HSE06 predicts that a (001)-oriented surface of titanium tantalum silicide Ti₂TaSi₆ in #21 (19.6 Å film) has a DOS near E_F (about ±0.2 eV) of 0.321 states/eV per atom. r²SCAN gives an atomically thin sheet of silver chromium thiophosphate in #13 (2 layers) (remark: not the ground state) an EA of 4.9 eV. HSEsol predicts that the hafnium aluminum phosphide Hf₃AlP in #63 has an average volume per atom of 19 Å³ per atom. r2SCAN+rVV10 predicts that a (101)-oriented surface of Zr-Co-Cu compound Zr₂Co₂Cu in #127 (12.2 Å film) has a work function of 3.6 eV. r²SCAN predicts that a thin (110)-oriented layer of La-Sc-Zn compound La₅ScZn₄ (about 8 Å thick, with Hg for the outermost Zn) has a work function of 3.3 eV. PBEsol predicts that a neutral H vacancy (site 2 of 5) in InNH5OF4 in P-1 (24-atom cell, from the pure elements) has a defect formation energy of 3.7 eV. TM predicts that ordered Sn₀.₅Ge₀.₅SeS in #1 (remark: doubtful: it includes the strain energy of another functional's geometry) has a ΔH_mix relative to GeSeS (Pc) and SnSeS (Pc) of 1.064 meV/atom. HSE06 gives neutral interstitial Cd (Cdᵢ) in ordered Cd₀.₂Zn₀.₈S in #8 (30-atom cell) a calculated largest eigenvalue gap in the neighborhood of the Fermi level of 1.696 eV and a calculated HOMO-LUMO gap of 1.409 eV. Experimentally, Cd0.2Zn0.8S (alloy, F-43m) has a band gap of 3.25 eV (film, 190 nm, optical absorption).